DFT results

compound & symmetry & observed & theory & superconducting critical temperature Tc (anisotropic Migdal–Eliashberg) [K] \\
\hline
Pd2AgHg & I4/mmm, tetragonal & - & anisotropic Eliashberg theory in PBEsol & 0.0 \\
LiCuAl2 & Fm-3m & - & anisotropic Eliashberg theory in PBEsol & 0.0 \\
Zr3Cd & P4/mmm & - & anisotropic Eliashberg theory in PBEsol & 1.9 \\
Ba2MgSi & P4/nmm, tetragonal & - & anisotropic Eliashberg theory in PBEsol & 0.0 \\
fluorite-type PtSn2 & Fm-3m, cubic & - & anisotropic Eliashberg theory in PBEsol & 0.0 \\
Pt3PbP & P4mm, tetragonal & - & anisotropic Eliashberg theory in PBEsol & 5.9 \\
SrAu5 & P6/mmm, hexagonal & - & anisotropic Eliashberg theory in PBEsol & 0.0 \\
L10 TiGa & - & - & anisotropic Eliashberg theory in PBEsol & 0.5 \\
dihafnium sulfide & P63/mmc, hexagonal & - & anisotropic Eliashberg theory in PBEsol & 0.0 \\
Ti2SiC MAX phase & - & - & anisotropic Eliashberg theory in PBEsol & 0.1 \\
NaCdPb & P4/nmm, tetragonal & - & anisotropic Eliashberg theory in PBEsol & 0.1 \\
NiAs-type titanium monoantimonide & - & - & anisotropic Eliashberg theory in PBEsol & 0.1 \\
Li2RhGe & F-43m & - & anisotropic Eliashberg theory in PBEsol & 0.7 \\
ScS & P63/mmc & ScS (Fm-3m): superconducting temperature 4.8 K (by specific heat, on a polycrystal) & anisotropic Eliashberg theory in PBEsol & 0.2 \\
Nb4C3S & P3m1 & - & anisotropic Eliashberg theory in PBEsol & 6.1 \\
La2Th & I4/mmm, tetragonal & - & anisotropic Eliashberg theory in PBEsol & 2.6 \\